Simulation summary

crystal; space group; system; functional; remark; result; observed
MnLa2O4; #139; -; hybrid DFT (HSE06); doubtful: the run may have ended in a false, metastable or unconverged electronic or spin state; largest spin moment on one atom 2.724 μB; -
CuNi4Zr; #216; -; r2SCAN+rVV10; -; density of states within about 0.2 eV of the Fermi level 0.559 states/eV per atom; -
V3Ta2TiN6; #156; -; OFR2; -; formation energy -1.4 eV/atom; -
AuPd3; #139; under an applied pressure of 8 GPa; EAM (force field); without LO-TO splitting; highest zone-center phonon 210 cm-1; -
Pt3TeS3Se2; #156; -; r2SCAN+rVV10+SOC; -; volume 20 Å³/atom; -
SiC; #24; under an applied pressure of 5 GPa; HSEsol; -; calculated band gap 0.0 eV; SiC (6H, P63mc) at ambient pressure: band gap 3.0 eV (UV-Vis-NIR transmission)
Cd2ZnMgTe4; #8; -; hybrid DFT (HSE06); -; "mean distance from Mg to its 4 nearest neighbours 2.784 Å; mean distance from Zn to its 4 nearest neighbours 2.692 Å"; -
MgLiKS2; #119; -; DFT-PBEsol; -; "elastic constant C13 11.79 GPa; elastic constant C33 45.37 GPa; elastic constant C44 3.38 GPa; Poisson's ratio (Hill average) 0.317"; -
Na2K2SeTe; #99; -; DFT (LDA); doubtful; hole mass (harmonic mean over directions) 0.694 m_e; -
Cu4Ti3Zr; #99; lattice fixed to that of ZrTi3Au4; DFT (r2SCAN); -; resistivity at 300 K 43 μΩ cm; -
Pt4Ir; #87; -; N12; -; volume 15 Å³/atom; -
Al3ZnY2; #194; -; vdW-DF3-opt2; -; volume 20 Å³/atom; -